First-principles data

compound & symmetry & system & method & result & observed \\
\hline
TiZr2Se3Te3 & P3m1 & on the lattice of HfZr2Se3Te3 & r2SCAN+rVV10 & D(E) averaged from about 0.2 eV below to about 0.2 eV above E$_F$ 0.321 states/eV per atom & - \\
triclinic TeS & P1, no. 1 & at 0.5 gigapascals & BLYP & calculated smallest direct gap 0.723 eV & - \\
orthorhombic Y$_8$C$_2$BiPb$_3$ & Amm2, no. 38 & (001) plane strained biaxially by -0.8% & PET-MAD-S 1.6 (machine-learned potential) & average volume per atom 26.3 Å³ per atom & - \\
CuPtF6 & P-31c & - & SevenNet-0 (machine-learned potential) & average volume per atom 12.8 Å³ per atom & CuPtF6 (P-1): volume 12.28 Å³/atom (diffraction) \\
CuAg5 & Cmmm & - & optB88-vdW & D(E) averaged from about 0.2 eV below to about 0.2 eV above E$_F$ 0.285 states/eV per atom & - \\
cubic Sr$_3$ZnO$_4$ & Pm$\bar{3}$m, no. 221 & - & r2SCAN & hole conductivity effective mass (directional harmonic mean) 0.869 mₑ & - \\
orthorhombic MoIrCo$_5$Al & Amm2, no. 38 & (100) plane strained biaxially by -0.5% & r2SCAN & unit cell dimension a 4.114 Å; lattice parameter b 5.078 Å; c 8.844 Å; density ρ 10.96 g/cm3; mean nearest-neighbor separation 2.464 Å; smallest first-neighbour distance of molybdenum 2.443 Å & - \\
rhombohedral In$_2$Al$_5$Sb$_6$As & R3m, no. 160 & - & TASK & hole conductivity effective mass (directional harmonic mean) 0.210 mₑ; median optical transition energy 4.638 eV & - \\
cubic ScPdLiAl & F$\bar{4}$3m, no. 216 & using the ScNiLiAl cell parameters & MACE-MPA-0 (machine-learned potential) & G$_{VRH}$ 55.60 GPa; Young's modulus (Voigt–Reuss–Hill average) 145.2 GPa; elastic stiffness constant C$_{11}$ 168.3 GPa; elastic stiffness constant C$_{12}$ 102.6 GPa; elastic stiffness constant C$_{44}$ 79.06 GPa; Poisson's ratio from the Hill-averaged bulk and shear moduli 0.306 & - \\
tetragonal TiNi$_2$Pd$_2$Cu$_3$ & P4mm, no. 99 & - & PET-OMat-S (machine-learned potential) & bulk modulus B 165 GPa & - \\
tetragonal YCr$_2$Si$_2$ & I4/mmm, no. 139 & (001) plane strained biaxially by +1% & PET-OMat-S (machine-learned potential) & average volume per atom 16.3 Å³ per atom & - \\
tetragonal Au$_5$Cu$_3$ & I4mm, no. 107 & - & PET-MAD-S 1.6 (machine-learned potential) & E$_{form}$ -0.02 eV atom⁻¹ & - \\